DFT results

Crystal	Space group	System	Method	Result	experiment
zircon-type ZrSiO$_4$	-	-	PET-OMAD-S (machine-learned potential)	stiffness matrix element C44 101.4 GPa; polycrystalline Poisson's ratio ν (Hill average) 0.297; v$_L$ (polycrystal) 8.603 km/s; speed of sound (shear waves, polycrystal) 4.622 km/s; Debye temperature from elastic wave velocities 692.9 K	C44 = 113.6 GPa (zircon, single crystal, set iii of three), Poisson's ratio = 0.25 (zircon, 298 K), longitudinal speed of sound = 8.935 km/s (zircon, single crystal, 298 K, Hill average from single-crystal elastic constants, ultrasonic pulse), transverse speed of sound = 4.828 km/s (zircon, single crystal, 298 K, Hill average from single-crystal elastic constants, ultrasonic pulse), Debye temperature = 718 K (single crystal, from elastic constants, mean sound speed from measured single-crystal elastic constants)
defect chalcopyrite HgAl$_2$S$_4$	-	-	DFT-PBEsol	stiffness matrix element C44 32.58 GPa; Γ-point frequency of the computational cell's topmost phonon branch 450.2 cm-1; polycrystalline Poisson's ratio ν (Hill average) 0.268; v$_L$ (polycrystal) 4.155 km/s; speed of sound (shear waves, polycrystal) 2.341 km/s; Debye temperature from elastic wave velocities 276.2 K	-
AlB$_2$N$_2$P	P3m1, No. 156	(0001)-plane biaxial strain: -1%	DFT-PBEsol	stiffness matrix element C44 76.00 GPa; energy relative to the unstrained structure 2.923 meV atom⁻¹; average in-plane stress (tensile positive) -4.782 GPa; polycrystalline Poisson's ratio ν (Hill average) 0.286; v$_L$ (polycrystal) 10.54 km/s; speed of sound (shear waves, polycrystal) 5.773 km/s	-
hcp lutetium	-	-	DFT-PBEsol	stiffness matrix element C44 34.07 GPa; polycrystalline Poisson's ratio ν (Hill average) 0.217; v$_L$ (polycrystal) 3.050 km/s; speed of sound (shear waves, polycrystal) 1.833 km/s; Debye temperature from elastic wave velocities 199.9 K	C44 = 26.8 GPa (295 K, measured values compiled by Hearmon), Poisson's ratio = 0.261 (polycrystal, 295 K), longitudinal speed of sound = 2.765 km/s (293 K), transverse speed of sound = 1.574 km/s (293 K), Debye temperature = 166 K (298 K)
rocksalt scandium monoselenide	Fm-3m, No. 225	-	DFT-PBEsol	stiffness matrix element C44 23.64 GPa; polycrystalline Poisson's ratio ν (Hill average) 0.293; v$_L$ (polycrystal) 5.362 km/s; speed of sound (shear waves, polycrystal) 2.902 km/s; Debye temperature from elastic wave velocities 357.0 K	-
NbVSi	P3m1	-	PET-OMAD-S (machine-learned potential)	stiffness matrix element C44 66.23 GPa; polycrystalline Poisson's ratio ν (Hill average) 0.399; v$_L$ (polycrystal) 5.670 km/s; speed of sound (shear waves, polycrystal) 2.323 km/s; Debye temperature from elastic wave velocities 313.6 K	-
GaBP$_2$	P-4m2, No. 115	-	DFT (LDA)	stiffness matrix element C44 100.4 GPa; polycrystalline Poisson's ratio ν (Hill average) 0.225; empirical-model Hv 12.63 GPa; v$_L$ (polycrystal) 7.828 km/s; speed of sound (shear waves, polycrystal) 4.662 km/s; Debye temperature from elastic wave velocities 617.9 K	-
BaLi$_5$	P6/mmm, No. 191	-	MACE-MPA-0 (machine-learned potential)	stiffness matrix element C44 8.46 GPa; polycrystalline Poisson's ratio ν (Hill average) 0.248; v$_L$ (polycrystal) 3.550 km/s; speed of sound (shear waves, polycrystal) 2.054 km/s; Debye temperature from elastic wave velocities 221.8 K	-
zincblende aluminum arsenide	F-43m, No. 216	at a pressure of 6 GPa	DFT-PBEsol	stiffness matrix element C44 52.91 GPa; polycrystalline Poisson's ratio ν (Hill average) 0.321; v$_L$ (polycrystal) 6.133 km/s; speed of sound (shear waves, polycrystal) 3.149 km/s; Debye temperature from elastic wave velocities 378.7 K	AlAs (F-43m) at ambient pressure: C44 = 59 GPa, longitudinal speed of sound = 5.7 km/s (approximate, derived from GaAs/AlAs superlattice line frequencies with elastic model, along growth axis, Raman folded acoustic phonons); AlAs (sphalerite, F-43m) at ambient pressure: Debye temperature = 417 K; AlAs (zincblende, F-43m) at ambient pressure: Poisson's ratio = 0.3
Al2GaP2As	I-4m2	-	PET-OMAD-S (machine-learned potential)	stiffness matrix element C44 52.49 GPa; polycrystalline Poisson's ratio ν (Hill average) 0.274; empirical-model Hv 6.125 GPa; v$_L$ (polycrystal) 6.178 km/s; speed of sound (shear waves, polycrystal) 3.447 km/s; Debye temperature from elastic wave velocities 413.4 K	-
Nb$_2$AsP	P-6m2, No. 187	-	PET-MAD-S 1.6 (machine-learned potential)	stiffness matrix element C44 162.0 GPa; polycrystalline Poisson's ratio ν (Hill average) 0.225; v$_L$ (polycrystal) 6.532 km/s; speed of sound (shear waves, polycrystal) 3.890 km/s; Debye temperature from elastic wave velocities 501.5 K	-
rubidium azide (RbN$_3$)	P4/mmm, No. 123	-	PET-MAD-S 1.6 (machine-learned potential)	stiffness matrix element C44 2.96 GPa; polycrystalline Poisson's ratio ν (Hill average) 0.340	-
TaRuN	P4/nmm, No. 129	-	PET-OMAD-S (machine-learned potential)	stiffness matrix element C44 132.0 GPa; polycrystalline Poisson's ratio ν (Hill average) 0.282; v$_L$ (polycrystal) 6.036 km/s; speed of sound (shear waves, polycrystal) 3.326 km/s; Debye temperature from elastic wave velocities 485.4 K	-
CuNiAl$_3$	P3m1, No. 156	-	PET-OMat-S (machine-learned potential)	stiffness matrix element C44 72.93 GPa; polycrystalline Poisson's ratio ν (Hill average) 0.231; v$_L$ (polycrystal) 6.883 km/s; speed of sound (shear waves, polycrystal) 4.071 km/s; Debye temperature from elastic wave velocities 553.8 K	-
LiNi$_2$Ge	Fm-3m, No. 225	using the LiNi$_2$Sn cell parameters	DFT-PBEsol	stiffness matrix element C44 55.34 GPa; highest spin moment of any atom 0.000 μ_B; polycrystalline Poisson's ratio ν (Hill average) 0.333	-
antifluorite lithium telluride	Fm-3m, No. 225	-	DFT-PBEsol	stiffness matrix element C44 21.25 GPa; polycrystalline Poisson's ratio ν (Hill average) 0.219; v$_L$ (polycrystal) 3.863 km/s; speed of sound (shear waves, polycrystal) 2.317 km/s; Debye temperature from elastic wave velocities 270.9 K	-
CHf$_2$N$_2$W	P3m1	-	PET-MAD-S 1.6 (machine-learned potential)	stiffness matrix element C44 142.1 GPa; polycrystalline Poisson's ratio ν (Hill average) 0.230; v$_L$ (polycrystal) 6.033 km/s; speed of sound (shear waves, polycrystal) 3.571 km/s; Debye temperature from elastic wave velocities 523.4 K	-
MgZnSe$_2$	R3m, No. 160	-	PET-OMAD-S (machine-learned potential)	stiffness matrix element C44 15.64 GPa; polycrystalline Poisson's ratio ν (Hill average) 0.338; v$_L$ (polycrystal) 4.289 km/s; speed of sound (shear waves, polycrystal) 2.120 km/s; Debye temperature from elastic wave velocities 244.9 K	-
VZrTiN$_3$	I4mm, No. 107	-	SevenNet-0 (machine-learned potential)	stiffness matrix element C44 66.03 GPa; polycrystalline Poisson's ratio ν (Hill average) 0.333; v$_L$ (polycrystal) 7.817 km/s; speed of sound (shear waves, polycrystal) 3.910 km/s; Debye temperature from elastic wave velocities 598.4 K	-
wurtzite mercury selenide	-	-	PET-OMAD-S (machine-learned potential)	stiffness matrix element C44 11.05 GPa; polycrystalline Poisson's ratio ν (Hill average) 0.382; v$_L$ (polycrystal) 2.869 km/s; speed of sound (shear waves, polycrystal) 1.252 km/s; Debye temperature from elastic wave velocities 137.3 K	HgSe (F-43m): Poisson's ratio = 0.361 (isotropic average of measured elastic constants); HgSe (zincblende, F-43m): Debye temperature = 151 K (from elastic constants, low-temperature limit)
LuAg	Pm-3m	-	DFT-PBEsol	stiffness matrix element C44 45.97 GPa; Drude plasma energy ħω_p averaged over directions 5.340 eV; (ρλ)_avg over directions 12.09 10⁻¹⁶ Ω m²; polycrystalline Poisson's ratio ν (Hill average) 0.311; v$_L$ (polycrystal) 3.494 km/s; speed of sound (shear waves, polycrystal) 1.830 km/s	-
PtCuAl$_3$	P3m1, No. 156	-	EAM (force field)	stiffness matrix element C44 21.78 GPa; polycrystalline Poisson's ratio ν (Hill average) 0.431; v$_L$ (polycrystal) 3.816 km/s; speed of sound (shear waves, polycrystal) 1.325 km/s; Debye temperature from elastic wave velocities 178.8 K	-
B2 rhodium aluminide	Pm-3m, No. 221	-	DFT (LDA)	stiffness matrix element C44 123.7 GPa; polycrystalline Poisson's ratio ν (Hill average) 0.301; v$_L$ (polycrystal) 6.603 km/s; speed of sound (shear waves, polycrystal) 3.520 km/s; Debye temperature from elastic wave velocities 499.1 K	-
TaNbN$_2$	P-6m2, No. 187	-	PET-OMat-S (machine-learned potential)	stiffness matrix element C44 194.2 GPa; polycrystalline Poisson's ratio ν (Hill average) 0.230; v$_L$ (polycrystal) 7.399 km/s; speed of sound (shear waves, polycrystal) 4.379 km/s; Debye temperature from elastic wave velocities 648.9 K	-